rVV10 predicts that SnGeSe₂ in Pmc2₁ has a unit cell dimension a of 4.081 angstrom, a lattice parameter b of 4.577 angstrom, a unit-cell parameter c of 11.53 angstrom, a D_calc of 5.384 g/cm^3, a mean nearest-neighbor separation of 2.663 angstrom and a minimum first-shell coordination distance d_min of Se of 2.586 angstrom.
GGA-PBEsol predicts that SnGeP2 in I-42d has a unit cell dimension a of 6.603 angstrom, a unit-cell parameter c of 7.904 angstrom, a D_calc of 4.882 g/cm^3 and a mean nearest-neighbor separation of 2.450 angstrom.
GGA-PBEsol predicts that Co₈SiN in P4̄2m has a unit cell dimension a of 3.402 angstrom, a unit-cell parameter c of 9.749 angstrom, a D_calc of 7.559 g/cm^3 and a mean nearest-neighbor separation of 1.998 angstrom.
GGA-PBEsol predicts that MnP-type NiSi in Pnma (+0.8% biaxial strain in the (001) plane) has a unit cell dimension a of 5.122 angstrom, a lattice parameter b of 3.403 angstrom, a unit-cell parameter c of 5.459 angstrom, a D_calc of 6.058 g/cm^3, a mean nearest-neighbor separation of 2.270 angstrom and a minimum first-shell coordination distance d_min of Si of 2.270 angstrom. Experimentally, NiSi (orthorhombic Pnma) has a = 5.178, b = 3.331 Å (Pnma setting, powder XRD, on the paper's own axes). Experimentally, unstrained NiSi (Pnma) has a density of 5.93 g/cm³.
GGA-PBE gives wurtzite aluminum antimonide a unit cell dimension a of 4.395 angstrom, a unit-cell parameter c of 7.232 angstrom, a D_calc of 4.084 g/cm^3, a mean nearest-neighbor separation of 2.696 angstrom, a minimum first-shell coordination distance d_min of Al of 2.696 angstrom and a longest Al bond length in the first coordination shell of 2.706 angstrom. Experimentally, AlSb (F-43m) has a density of 4.26 g/cm³ (300 K).
GGA-PBE predicts that OsNa₂O₄ in P6̄2m has a unit cell dimension a of 9.696 angstrom, a unit-cell parameter c of 3.198 angstrom, a D_calc of 5.743 g/cm^3 and a mean nearest-neighbor separation of 2.044 angstrom. Experiment gives OsNa2O4 (P-62m) a = 9.613, c = 3.157 Å (hexagonal, powder, 300 K, synchrotron XRD).
GGA-PBE predicts that CoRuSi₄ in P4/mmm has a unit cell dimension a of 3.739 angstrom, a unit-cell parameter c of 5.967 angstrom, a D_calc of 5.420 g/cm^3, a mean nearest-neighbor separation of 2.336 angstrom, a minimum first-shell coordination distance d_min of Ru of 2.481 angstrom and a longest Ru bond length in the first coordination shell of 2.481 angstrom.
PBE+D3(BJ) predicts that Bi₂Sb₂S₃Te₃ in Cm (+0.75% [010] uniaxial strain) has a unit cell dimension a of 19.36 angstrom, a lattice parameter b of 4.172 angstrom, a unit-cell parameter c of 7.156 angstrom, a D_calc of 6.595 g/cm^3, a mean nearest-neighbor separation of 2.826 angstrom and a minimum first-shell coordination distance d_min of Bi of 2.747 angstrom.